Formula & Symmetry & Case & Method & Remark & Result & experimental value \\
\hline
titanium cobalt germanide TiCoGe & #189 & - & PET-OMat-S (machine-learned potential) & - & average volume per atom 13.8 Å³ per atom & - \\
tantala & #25 & - & HSE06@PBE & - & calculated E$_{g}$ 3.92 eV & Ta2O5 (phase not stated): band gap = 4.0 eV \\
zirconium monochloride & - & two-dimensional (2D) nanosheet & PBEsol & - & lattice parameter along the a axis 3.391 Å; average nearest-neighbor distance 2.606 Å; thickness between the outermost atoms 5.816 Å; shortest Cl–neighbor distance in the first coordination shell 2.606 Å; longest Cl–neighbour distance in the first coordination sphere 2.606 Å & - \\
tetragonal NbRu & - & -0.5% axial strain in the [110] direction & PBEsol & - & lattice parameter along the a axis 3.026 Å; lattice parameter c 3.371 Å; crystal density 10.44 g cm⁻³; average nearest-neighbor distance 2.717 Å; shortest Ru–neighbor distance in the first coordination shell 2.717 Å; longest Ru–neighbour distance in the first coordination sphere 3.371 Å & unstrained NbRu (β' martensite, tetragonal, P4/mmm): a = 3.106 Å (intermediate-temperature phase) \\
lanthanum scandium aluminum oxide LaScAl$_{2}$O$_{6}$ & #155 & - & LDA & - & ΔH$_{f}$ -3.56 eV/atom & - \\
ordered Ga$_{1.5}$Al$_{0.5}$O$_{3}$ & #8 & -0.75% axial strain in the [001] direction & GFN1-xTB (tight binding) & - & average volume per atom 11.1 Å³ per atom & - \\
wurtzite gallium phosphide & - & -0.8% axial strain in the [0001] direction & r2SCAN & - & energy relative to the unstrained structure 0.790 meV per atom; uniaxial stress (tension positive) -1.497 GPa & - \\
CuAu-type Ga$_{0.5}$In$_{0.5}$As & - & +1% biaxial (001) strain at constant perpendicular cell length & PBEsol & - & average nearest-neighbor distance 2.531 Å; shortest As–neighbor distance in the first coordination shell 2.498 Å; longest As–neighbour distance in the first coordination sphere 2.630 Å & - \\
aluminum gallium sulfide AlGaS$_{3}$ & #161 & - & PBE & - & ΔH$_{f}$ -0.78 eV/atom & - \\
BiSbSTe2 & R3m & - & PBE0@PBE & - & calculated minimum vertical band gap 1.288 eV & - \\
Ba3SiS & Pm-3m & - & PBE & doubtful & Voigt–Reuss–Hill shear modulus 15.52 GPa; Hill Young's modulus E$_{H}$ 39.12 GPa; c$_{11}$ 71.53 GPa; c$_{12}$ 5.02 GPa; c$_{44}$ 8.80 GPa; Poisson's ratio (Hill) 0.260 & - \\
copper bismuth selenide CuBiSe$_{2}$ & #59 & biaxial ε$_{∥}$ = +2.4%, (010) plane & PBE+D3(BJ) & doubtful & relative change in the (010) interplanar spacing -2.653 % & - \\
ordered In$_{0.5}$Ga$_{0.5}$N & #123 & - & PW91 & - & average volume per atom 11.5 Å³ per atom & - \\
Pt2AgCu5 & Cmmm & +0.75% biaxial strain in the (010) plane & SevenNet-l3i5 (machine-learned potential) & - & energy relative to the unstrained structure 0.764 meV per atom; average in-plane stress (tensile positive) 1.172 GPa & - \\
zirconium manganese phosphide Zr$_{4}$MnP & #124 & - & PBE & - & magnetization M 0.00 μ_B/atom & - \\
Cu$_{3}$In intermetallic & #164 & P = 6 GPa & PW91 & - & Fermi-surface average of v$_{F}$ 8.586 10⁵ m/s & - \\
In$_{4}$GaAsSb$_{4}$ & #166 & - & LDA & - & calculated E$_{g}$ 0.00 eV & - \\
aluminum indium nitride Al$_{5}$InN$_{6}$ & #10 & - & r2SCAN & doubtful & electron effective mass 0.37 m0 & - \\
lead metastannate & #99 & - & GW (G₀W₀@PBE) & - & calculated minimum vertical band gap 3.265 eV & PbSnO3 (Fd-3m): band gap = 2.8 eV (powder, UV-vis diffuse reflectance) \\
Ge2SSe & - & sheet & PET-MAD-S 1.6 (machine-learned potential) & doubtful: it relaxed to a cell whose proportions differ from the given one's by over 8% & frequency of the lowest Γ-point optical mode (negative values denote imaginary frequencies) 41.64 cm-1 & - \\
Mg4SSeTe2 & P3m1 & - & PBE & - & average volume per atom 29.4 Å³ per atom & - \\
MnNi$_{3}$Al$_{2}$ intermetallic & #123 & -0.75% axial strain in the [100] direction & PBEsol & - & calculated E$_{g}$ 0.00 eV & - \\
HfSiC$_{2}$ & #156 & - & PBE & - & calculated E$_{g}$ 1.00 eV & - \\
tetrataenite (FeNi) & - & biaxial ε$_{∥}$ = -1%, (001) plane & LDA & - & electronic density of states near the Fermi level (within about 0.2 eV) 0.698 states/eV per atom; Fermi-surface average of v$_{F}$ 4.228 10⁵ m/s; near-E$_{F}$ spin polarization -12.13 %; max. atomic spin moment m$_{s}$ 2.367 μB; energy relative to the unstrained structure 2.257 meV per atom; average in-plane stress (tensile positive) -3.234 GPa & unstrained Fe0.5Ni0.5 (alloy, Fm-3m): ordered moment = 2.6 μB (for Fe, neutron diffraction and magnetometry) \\
RbLaS2 & R-3m & under uniaxial strain of -0.8% in the [0001] direction & HSE06@PBE & - & calculated minimum vertical band gap 3.828 eV & - \\
WMoN2 & P63/mmc & - & PET-MAD-S 1.6 (machine-learned potential) & without LO-TO splitting & highest-frequency Γ mode without LO–TO splitting 518 cm-1 & - \\
19H-SiC & P3m1 & +2.4% biaxial strain in the (0001) plane & HSE06@PBE & - & calculated minimum vertical band gap 4.075 eV & unstrained SiC (3C, F-43m): smallest direct gap = 5.8 eV (X5v-X1c critical point transition, assigned with band calculation, reflectivity) \\
Rb$_{2}$CdF$_{2}$Cl$_{2}$ & #123 & - & r2SCAN+D3(BJ) & - & harmonic average of the effective mass of holes over crystal directions 1.172 m0 & - \\
zirconium molybdenum phosphide ZrMoP$_{2}$ & #44 & - & optB88-vdW & - & electronic density of states near the Fermi level (within about 0.2 eV) 0.312 states/eV per atom; Fermi-surface average of v$_{F}$ 2.486 10⁵ m/s & - \\
CaVAsO$_{6}$ & #8 & - & HSE06 & - & calculated E$_{g}$ 3.87 eV & - \\
PZT 50/50 & #160 & - & PBEsol & - & crystal density 8.097 g cm⁻³; average nearest-neighbor distance 2.057 Å; lattice parameter along the a axis 5.707 Å; lattice parameter c 14.17 Å; shortest Pb–X distance (X any atom) 2.459 Å & - \\
Sr$_{2}$GaAsN$_{4}$ & #99 & - & PET-OMat-S (machine-learned potential) & - & bulk elastic modulus 104 GPa & - \\